Calculated properties

| Crystal | Space group | System | Functional | Remark | Result | observed |
|---|---|---|---|---|---|---|
| hexagonal Ti4C2SbP | P-6m2 | Sb-site Ge (GeSb), 1 in 4 | HSE06 | doubtful: it includes the strain energy of another functional's geometry | substitution energy E_sub -0.65 eV | - |
| tetragonal Pb5Sn3S2Se4Te2 | I4/mmm | - | PBEsol | - | V/N 28.4 Å³ per atom | - |
| rhombohedral BiIr4Sb3Se4 | R3 | - | PET-MAD-S 1.6 (machine-learned potential) | - | shear sound speed (polycrystalline) 2.574 km/s; ΘD (elastic) 310.1 K | - |
| monoclinic Au8Pd3 | C2/m | - | r2SCAN+SOC | - | electronic density of states near the Fermi level (within about 0.4 eV) 0.312 states/eV per atom | - |
| monoclinic AlYGe2O7 | C2 | neutral Ge-site vacancy (VGe), 33-atom cell | HSE06 | - | calculated largest energy gap near the Fermi level 2.027 eV; calculated highest occupied to lowest unoccupied eigenvalue gap 1.917 eV; net spin magnetisation per cell 4 Bohr magnetons; largest local magnetic moment (spin contribution) 1.453 Bohr magnetons | - |
| tetragonal Pd8Ta | I4/mmm | (100)-oriented surface, 16.5 Å film | BLYP | - | electronic density of states near the Fermi level (within about 0.2 eV) 0.826 states/eV per atom | - |
| orthorhombic NiSc3C4 | Immm | - | r2SCAN | - | unit-cell parameter a 3.447 Å; b 4.352 Å; c-axis length 11.84 Å | a = 3.411, b = 4.391, c = 11.923 Å (single crystal, single-crystal X-ray diffraction, on the paper's own axes) |
| MgCu2SiS4 | Pmn21 | Br substituting for S (site 2 of 3), 1 in 16 | HSE06 | - | unit-cell parameter a 7.560 Å; b 6.476 Å; c-axis length 6.352 Å; mean distance between the dopant and its 4 nearest neighbours 2.615 Å; change in cell volume per atom 2.449 % | - |